Computed values

## periclase (MgO), (001) facet, 10.4 Å film
PBE results
calculated smallest direct gap: 3.701 eV
experiment: bulk MgO (Fm-3m): band gap 7.7 eV (direct, optical)

## tetragonal MnGaGe (100) in #129, 3.9 Å film
PBE results
work function: 4.39 eV

## monoclinic InScAl2O6 (010) in #14, 5.1 Å film
LDA results
ionization potential: 6.60 eV

## hexagonal H4NF in #186
r2SCAN results
volume: 10.1 Å³ per atom
experiment: volume 10.17 Å³/atom (diffraction)

## hexagonal PdCo2 (10-10) in #194, 7.2 Å film
PBE results
surface energy: 1.85 J/m²

## monoclinic BiBr3 in #12, freestanding sheet, 1 layer
LDA results
electron affinity: 4.22 eV

## BaAl2Te4 in I422, (100) surface, 12.7 Å film
HSE06 results
calculated band gap: 2.56 eV

## monoclinic HfZr4TiN6 in #8, Se_N (site 4 of 6), 16.7% Se
r²SCAN+SOC results
density of states within about 0.4 eV of the Fermi level: 0.372 states/eV per atom

## orthorhombic ordered Ga0.2Al0.8Sb (100) in #44, 8.7 Å film
r2SCAN results
remark: doubtful: it includes the strain energy of another functional's geometry
surface energy: 0.64 J/m²

## MnP-type IrSi in #62
PBE results
density of states within about 0.2 eV of the Fermi level: 0.371 states/eV per atom

## trigonal LiCaP in #157, Mg_Li, 1 in 9
PBEsol results
substitution energy: 1.25 eV

## orthorhombic ordered Sn0.75Si0.25O2 in #65, Cl_O (next to 1 Si and 2 Sn), 1 in 16
PBEsol results
lattice constant a: 7.022 Å
lattice constant b: 6.563 Å
lattice constant c: 6.213 Å
mean distance from the doped site to its 3 nearest neighbours: 2.395 Å
change in volume per atom: 8.447 %

## rhombohedral MgZnSiGeO6 in #146
rigid-ion Morse (force field) results
elastic Debye temperature: 652.7 K

## rhombohedral ordered Ge0.75Si0.25 (11-20) in #160, 6.0 Å film, hydrogen-capped
MS2 results
calculated band gap: 1.82 eV

## LiNbO3-type LiTaO3 (11-20), 5.1 Å film
PBEsol results
electron affinity: 2.46 eV

## cubic AuLiGa (110) in #216, 6.4 Å film
r2SCAN results
surface energy: 0.67 J/m²

## monoclinic Sn3Si2GeC6 in #8
SCAN results
remark: doubtful: it includes the strain energy of another functional's geometry
energy of mixing from SnSiC2 and SnGeC2 in the R3m structure: -4.013 meV/atom

## orthorhombic CoPt2Cu in #47, Pd_Pt, 12.5% Pd
PBEsol results
density of states within about 0.4 eV of the Fermi level: 0.950 states/eV per atom
spin polarisation near the Fermi level: -50.54 %
net spin moment of the cell: 10.59 μB
largest spin moment on one atom: 1.998 μB

## β-CoAl (110), 9.9 Å film
r2SCAN results
remark: doubtful: it includes the strain energy of another functional's geometry
surface energy: 2.39 J/m²

## monoclinic LiAgBi2I8 in #12
MS2 results
remark: doubtful: it includes the strain energy of another functional's geometry
energy of mixing from AgBiI4 and LiBiI4 in the Imma structure: 0.566 meV/atom

## triclinic InGaAlAs3 in #1, neutral V_As (site 1 of 6), 24-atom cell, from the pure elements
revPBE results
remark: doubtful: it includes the strain energy of another functional's geometry
defect formation energy: 2.60 eV

## tetragonal Fe6CoPt in #123
PBEsol results
density of states within about 0.4 eV of the Fermi level: 0.785 states/eV per atom
spin polarisation near the Fermi level: -34.29 %
largest spin moment on one atom: 2.696 μB

## rhombohedral GaAl4PAs4 (11-20) in #160, 6.0 Å film
PBEsol+D3(BJ)-ATM results
ionization potential: 5.32 eV

## trigonal ordered Ga0.75Al0.25As in #156, neutral V_Ga (site 1 of 3), 32-atom cell, from the pure elements
optB88-vdW results
remark: doubtful: it includes the strain energy of another functional's geometry
defect formation energy: 3.00 eV

## Ti2Mo3 in C2/m, (100) surface, 6.3 Å film
PET-MAD-S 1.6 (machine-learned potential) results
surface energy: 2.65 J/m²

## anatase HfO2 in #141, neutral V_Hf, 30-atom cell, O-rich
PBE results
defect formation energy: 7.03 eV

## cubic Co3NiSi8 in #221
PBEsol results
lattice constant a: 5.323 Å

## BeGePAs in R3m, (11-20) surface, 5.6 Å film
PBEsol results
mean distance to the nearest neighbour: 2.220 Å
distance between the film's outermost nuclei: 4.283 Å
shortest distance between two atoms: 2.141 Å

## tetragonal HfZr2N3 (110) in #139, 6.8 Å film
PBEsol results
surface energy: 1.63 J/m²

## orthorhombic Sb2SSeI2 in #31
HSE06@PBE results
calculated widest gap near the Fermi level: 2.093 eV
calculated gap between filled and empty levels: 2.093 eV

## TiSn3S6Se2 in Cm, Br substituting for Se (next to 2 Sn and 1 Ti), 1 in 4
PBEsol results
lattice constant a: 12.46 Å
lattice constant b: 7.518 Å
lattice constant c: 7.219 Å
mean distance from the doped site to its 3 nearest neighbours: 2.840 Å
change in volume per atom: 0.776 %

## tetragonal RhCo3Ni4Al8 in #123, Cd_Al (site 1 of 4), 12.5% Cd
PBE results
density of states within about 0.4 eV of the Fermi level: 0.504 states/eV per atom